rutile GeO2 in P42/mnm, +2.4% biaxial strain in the (001) plane, other dimensions held / HSE06@PBE / theoretical band-gap energy: 2.93 eV [expt.: unstrained GeO2 (rutile, P42/mnm): band gap = 4.68 eV (10 K, optical absorption)]
Ba₂Ge₂Se₃Te₃ in Cm, monoclinic / SCAN / theoretical band-gap energy: 0.00 eV
alpha-quartz SiO2 in P3121 / LDA / theoretical band-gap energy: 5.60 eV [expt.: band gap = 9.0 eV (quartz, approximate)]
tantalum hafnium telluride TaHfTe₄ in P2/m, monoclinic / PW91 / theoretical band-gap energy: 0.00 eV